Calculated properties

BaPdZn3 (space group Pm-3m) (at 4 GPa) was studied in HSE06, where its calculated electronic band gap equals 0.00 eV.
Within HSE06, La₂BiTe (space group Pmmm, no. 47) is found to have a calculated electronic band gap of 0.00 eV.
Within GGA-PBEsol, ordered Ga₀.₄Al₀.₆P (space group R3m, no. 160) is found to have a directional harmonic mean hole mass ⟨1/mh*⟩⁻¹ of 0.278 mₑ.
InGaAlSb₃ (space group Cm, no. 8) (+1.5% uniaxial strain along [001]) was studied in TPSSh, where its calculated electronic band gap equals 0.86 eV.
RbBaP (space group F-43m) was studied in GGA-PBEsol (remark: doubtful), where its directional harmonic mean hole mass ⟨1/mh*⟩⁻¹ equals 1.127 mₑ.
Ag₅Cu₃ (space group P2/m, no. 10) (+0.8% biaxial strain in the (001) plane) was studied in r²SCAN, where its distance from Cu to its farthest first-shell neighbor equals 3.150 Å and its (001) out-of-plane strain equals -0.966 %.
Within r2SCAN+D3(BJ), stibnite Sb₂S₃ (space group Pnma, no. 62) is found to have an absorption edge at α = 10 μm⁻¹ of 1.795 eV, a reflectance R at λ = 589 nm of 43.84 %, a refractive index n (λ = 589 nm) of 4.754, an optical constant k at λ = 589 nm of 0.869, a refractive index n (λ = 193 nm) of 1.122 and an optical constant k at λ = 193 nm of 1.904. In the lab, it shows a refractive index of 4.49 (stibnite, single crystal, at 589 nm, smaller of two measured principal indices).
Ni₃Sb (space group I4/mmm, no. 139) was studied in rVV10 (remark: doubtful: it includes the strain energy of another functional's geometry), where its ΔEf equals -0.02 eV per atom. As measured, Ni3Sb (δ, Pmmn) has a formation enthalpy of -75.3 kJ/mol.
Within SevenNet-l3i5 (machine-learned potential), V₂WC₂ (space group Cmc2₁, no. 36) (remark: without LO-TO splitting) is found to have a maximum zone-center phonon frequency (no LO-TO splitting) of 601 1/cm.
MoPt₄Ni₃ (space group I4/mmm, no. 139) was studied in EAM (force field), where its elastic tensor component C44 equals 87.33 GPa, its Poisson's ratio (Hill) equals 0.384, its longitudinal wave speed cL in a polycrystal equals 4.120 km/s, its polycrystalline shear wave velocity equals 1.788 km/s and its Debye temperature ΘD from the average sound velocity equals 253.3 K.
Within GLLB-SC, BaCu2O2 (space group I41/amd) (+2% uniaxial strain along [100], other dimensions held) is found to have a calculated smallest valence-to-conduction band gap at the same k-point of 3.474 eV.
Within GGA-PBEsol, TaVNi₆ (space group Pmm2, no. 25) (+3.6% biaxial strain in the (010) plane) is found to have a cell volume per atom of 11.9 Å³/atom.
HfTi4N5 (space group I4/mmm) was studied in SevenNet-0 (machine-learned potential), where its ΔEf equals -1.79 eV per atom.
Li2PbSnS2Se2 (space group P-42m) (P2 order with 67% unlike pairs) was studied in HSE06, where its ΔEf equals -0.84 eV per atom.
WSSe (space group Pm, no. 6) was studied in r2SCAN+D3(BJ), where its calculated electronic band gap equals 1.03 eV. Measurements on WSSe (P3m1) find an optical gap of 1.84 eV (film, 1 layer, photoluminescence band centre).
Lu3TlC (space group Pm-3m) was studied in PET-MAD-S 1.6 (machine-learned potential) (remark: without LO-TO splitting), where its maximum zone-center phonon frequency (no LO-TO splitting) equals 426 1/cm.
PbMgSe₂ (space group Amm2, no. 38) was studied in HSE06, where its calculated electronic band gap equals 1.08 eV.
Within evGW0@r2SCAN, YIn₃C₃ (space group P6₃/mmc, no. 194) is found to have a calculated smallest valence-to-conduction band gap at the same k-point of 0.952 eV.
Within HSE06, Sr2Ag2PSb (space group P-6m2) (at 0.5 GPa) (remark: doubtful) is found to have a calculated smallest valence-to-conduction band gap at the same k-point of 0.317 eV.
Mo3Pt5 (space group Pmm2) (+3.6% uniaxial strain along [100]) was studied in r²SCAN, where its calculated electronic band gap equals 0.00 eV.
Fe₃CoPt₂Ni₂ (space group Pmmm, no. 47) was studied in GGA-PBEsol, where its density of electronic states g(E) within roughly 0.2 eV on either side of the Fermi level equals 0.777 states/eV per atom, its near-EF spin polarization equals -40.41 % and its highest spin moment of any atom equals 2.791 μB.
Within vdW-DF2, TaWCoAl₆ (space group P2, no. 3) (remark: doubtful: it includes the strain energy of another functional's geometry) is found to have a ΔEf of -0.15 eV per atom.
β-Co (-3% uniaxial strain along [001]) was studied in PBEsol+DMFT, where its calculated electronic band gap equals 0.00 eV. As measured, unstrained Co (A1, Fm-3m) has a band gap of 0 eV (metallic, no gap).
C₂N₄O₄Se₃ (space group C2/c, no. 15) was studied in r2SCAN+D3(BJ), where its cell volume per atom equals 16.0 Å³/atom.
Li5PTe (space group P4/mmm) was studied in LDA, where its directional harmonic mean hole mass ⟨1/mh*⟩⁻¹ equals 0.456 mₑ.
Within mBJ, Ag₂Bi₂ZrO₄Se₂ (space group I4/mmm, no. 139) (-1.5% biaxial strain in the (001) plane) is found to have a directional harmonic mean hole mass ⟨1/mh*⟩⁻¹ of 0.626 mₑ.
La₂Ag₃Al₄Ge (space group P-4m2, no. 115) was studied in r²SCAN, where its density of electronic states g(E) within roughly 0.2 eV on either side of the Fermi level equals 0.381 states/eV per atom.
Within HSEsol, Ba₂SbBr (space group R-3m, no. 166) is found to have an elastic tensor component C33 of 25.86 GPa, an elastic tensor component C44 of 15.53 GPa, a Poisson's ratio (Hill) of 0.262, a longitudinal wave speed cL in a polycrystal of 2.911 km/s, a polycrystalline shear wave velocity of 1.654 km/s and a Debye temperature ΘD from the average sound velocity of 158.9 K.
BaSe₂S (space group P-42₁m, no. 113) was studied in GGA-PBEsol, where its ΔEf equals -1.07 eV per atom.
CaC2 (space group P42/mnm) was studied in HSE06 (remark: doubtful: it includes the strain energy of another functional's geometry), where its ΔEf equals -0.01 eV per atom. Experiment gives CaC2 (C11, I4/mmm) a formation enthalpy of -59.8 kJ/mol (298 K).
Within r²SCAN, CoCrCl6 (space group R-3) is found to have a reflectance R at λ = 589 nm of 20.16 %, a refractive index n (λ = 589 nm) of 2.491, an optical constant k at λ = 589 nm of 0.541, a refractive index n (λ = 193 nm) of 1.274 and an optical constant k at λ = 193 nm of 0.436.
CoTeCl (space group C2/m) was studied in rev-vdW-DF2 (remark: doubtful), where its CBM effective mass equals 0.64 mₑ.